Computed values

the strontium calcium beryllium phosphide SrCaBeP2 (Cmc21, #36) was studied in PET-MAD-S 1.6 (machine-learned potential), where its B0 equals 57 GPa. Within DD-r²SCANH, BeO (P63/m) (at 1.5 GPa) is found to have a theoretical energy band gap of 10.3 eV. In the lab, BeO (wurtzite, P63mc) at ambient pressure shows a band gap of 10.6 eV.